Compound; Symmetry; Method; Remark; Result; lab value
Co2PdGa3 intermetallic; P-3m1; DFT (r2SCAN); -; "largest atom-resolved magnetic moment 1.10 Bohr magnetons; μ_0M_s 0.31 T; unsigned degree of spin polarisation at E_F 2 %; ferromagnetic stabilization energy relative to the lowest competing magnetic order 19 meV per magnetic atom"; -
CoF2; Pbca; r2SCAN+U; -; "largest atom-resolved magnetic moment 2.64 Bohr magnetons; μ_0M_s 0.00 T; ferromagnetic stabilization energy relative to the lowest competing magnetic order -17.2 meV per magnetic atom"; CoF2 (rutile, P42/mnm): ordered moment = 2.57 μB (powder, for Co, neutron diffraction)
cobalt iron indium oxide (CoFeInO4); R3m; r2SCAN+U; -; "largest atom-resolved magnetic moment 3.82 Bohr magnetons; μ_0M_s 0.00 T; ferromagnetic stabilization energy relative to the lowest competing magnetic order -120 meV per magnetic atom"; -
CuNi2PtO5; Cm; r2SCAN+U; the magnetic order is undecided; "largest atom-resolved magnetic moment 1.69 Bohr magnetons; μ_0M_s 0.24 T; unsigned degree of spin polarisation at E_F 30 %"; -
gadolinium zinc oxide (Gd2Zn2O5); R-3m; DFT (r2SCAN); -; "largest atom-resolved magnetic moment 6.79 Bohr magnetons; μ_0M_s 0.00 T; ferromagnetic stabilization energy relative to the lowest competing magnetic order -6 meV per magnetic atom"; -
manganese aluminum fluoride (MnAlF7); Pmmn; r2SCAN+U; -; "largest atom-resolved magnetic moment 2.35 Bohr magnetons; μ_0M_s 0.00 T; ferromagnetic stabilization energy relative to the lowest competing magnetic order -4 meV per magnetic atom"; -
Sc2CrMoN5; P-1; DFT (r2SCAN); -; "largest atom-resolved magnetic moment 2.24 Bohr magnetons; ferromagnetic stabilization energy relative to the lowest competing magnetic order -17 meV per magnetic atom"; -
LuVBi2 intermetallic; P21/m; r2SCAN+rVV10; -; "largest atom-resolved magnetic moment 2.17 Bohr magnetons; μ_0M_s 0.00 T; unsigned degree of spin polarisation at E_F 0.00 %"; -
Ag2SiO5; P-1; DFT (r2SCAN); the magnetic order is undecided; "largest atom-resolved magnetic moment 0.55 Bohr magnetons; μ_0M_s 0.00 T; unsigned degree of spin polarisation at E_F 0.00 %; ferromagnetic stabilization energy relative to the lowest competing magnetic order -3 meV per magnetic atom"; -
ZrNb2Fe5 intermetallic; P63mc; DFT (r2SCAN); -; "largest atom-resolved magnetic moment 2.62 Bohr magnetons; μ_0M_s 1.01 T; unsigned degree of spin polarisation at E_F 18 %; ferromagnetic stabilization energy relative to the lowest competing magnetic order 32 meV per magnetic atom"; -
potassium manganese arsenide (KMnAs); P4/nmm; DFT (r2SCAN); -; "largest atom-resolved magnetic moment 4.09 Bohr magnetons; μ_0M_s 0.00 T; ferromagnetic stabilization energy relative to the lowest competing magnetic order -369.6 meV per magnetic atom"; ordered moment = 4.03 μB (for Mn, at 14 K, by neutron diffraction)
cobalt manganese nitride (Co3MnN4); P-43m; DFT (r2SCAN); the magnetic order is undecided; "largest atom-resolved magnetic moment 1.12 Bohr magnetons; μ_0M_s 0.28 T; unsigned degree of spin polarisation at E_F 0.00 %"; -
cobalt rhodium zirconium telluride (CoRhZrTe6); P21/m; r2SCAN+rVV10; the magnetic order is undecided; "largest atom-resolved magnetic moment 0.57 Bohr magnetons; μ_0M_s 0.02 T; unsigned degree of spin polarisation at E_F 38 %; ferromagnetic stabilization energy relative to the lowest competing magnetic order 0.0 meV per magnetic atom"; -
YZrIrO6; P21/c; DFT (r2SCAN); -; "largest atom-resolved magnetic moment 0.76 Bohr magnetons; μ_0M_s 0.00 T; ferromagnetic stabilization energy relative to the lowest competing magnetic order -55.9 meV per magnetic atom"; -
WOI2; C2/m; r2SCAN+rVV10; the magnetic order is undecided; "largest atom-resolved magnetic moment 0.25 Bohr magnetons; μ_0M_s 0.00 T; unsigned degree of spin polarisation at E_F 0.00 %; ferromagnetic stabilization energy relative to the lowest competing magnetic order -2 meV per magnetic atom"; -
MnPd4B; Cmmm; DFT (r2SCAN); -; "largest atom-resolved magnetic moment 4.35 Bohr magnetons; μ_0M_s 0.00 T; unsigned degree of spin polarisation at E_F 0.00 %; ferromagnetic stabilization energy relative to the lowest competing magnetic order -14 meV per magnetic atom"; -
nickel scandium gallium sulfide (NiScGa2S5); R3m; r2SCAN+rVV10; -; "largest atom-resolved magnetic moment 0.87 Bohr magnetons; μ_0M_s 0.00 T; unsigned degree of spin polarisation at E_F 0.00 %; ferromagnetic stabilization energy relative to the lowest competing magnetic order -11 meV per magnetic atom"; -
chromium vanadium telluride (CrVTe4); P21/c; r2SCAN+rVV10; -; "largest atom-resolved magnetic moment 3.08 Bohr magnetons; μ_0M_s 0.00 T; ferromagnetic stabilization energy relative to the lowest competing magnetic order -20 meV per magnetic atom"; -
titanium vanadium nitride (TiV2N3); P-3m1; DFT (r2SCAN); -; "largest atom-resolved magnetic moment 1.27 Bohr magnetons; μ_0M_s 0.00 T; unsigned degree of spin polarisation at E_F 0.00 %; ferromagnetic stabilization energy relative to the lowest competing magnetic order -160 meV per magnetic atom"; -
Co3O2(TeO3); P1; r2SCAN+U+rVV10; -; "largest atom-resolved magnetic moment 2.62 Bohr magnetons; μ_0M_s 0.09 T; unsigned degree of spin polarisation at E_F 35 %; ferromagnetic stabilization energy relative to the lowest competing magnetic order -37 meV per magnetic atom"; -
Ti2MnFeRuCu; P4mm; DFT (r2SCAN); the magnetic order is undecided; "largest atom-resolved magnetic moment 3.71 Bohr magnetons; μ_0M_s 0.08 T; unsigned degree of spin polarisation at E_F 18 %; ferromagnetic stabilization energy relative to the lowest competing magnetic order -161 meV per magnetic atom"; -
lanthanum iron telluride (La2FeTe4); P-1; r2SCAN+rVV10; -; "largest atom-resolved magnetic moment 3.30 Bohr magnetons; μ_0M_s 0.00 T; ferromagnetic stabilization energy relative to the lowest competing magnetic order -14 meV per magnetic atom"; -
nickel hafnium selenide (NiHfSe4); P-1; r2SCAN+rVV10; -; "largest atom-resolved magnetic moment 1.20 Bohr magnetons; μ_0M_s 0.00 T"; -
yttrium manganese nickel silicide (YMnNiSi2); P4/nmm; DFT (r2SCAN); -; "largest atom-resolved magnetic moment 3.33 Bohr magnetons; μ_0M_s 0.00 T; unsigned degree of spin polarisation at E_F 0.00 %; ferromagnetic stabilization energy relative to the lowest competing magnetic order -40 meV per magnetic atom"; -